Simulation summary

| Compound | Space group | Case | Theory | Remark | Average volume per atom [Å^3/atom] | measured |
|---|---|---|---|---|---|---|
| LaFeO3 | Imma | - | GGA-PBEsol | doubtful | 11.1 | LaFeO3 (Pnma): volume = 12.14 Å³/atom (275 K, diffraction) |
| ZrSn2S4Se2 | Cm | - | HSE06+D3 | - | 24.7 | - |
| Ga4BAs4Sb | R3m | - | r²SCAN | - | 22.2 | - |
| CH2P4 | P1 | - | rev-vdW-DF2 | - | 18.3 | - |
| FeNiF6 | R-3 | under 2 GPa pressure | GGA-PBEsol | - | 11.2 | - |
| La2Hf2SiO9 | C2/m | - | r²SCAN | - | 13.6 | - |
| A15 V3Au | Pm-3n | -1% uniaxial strain along [110] | GGA-PBEsol | - | 13.8 | unstrained V3Au (Pm-3m): volume = 15.57 Å³/atom (diffraction) |
| Cs2KRbTe6 | Cm | - | HSE | - | 44.1 | - |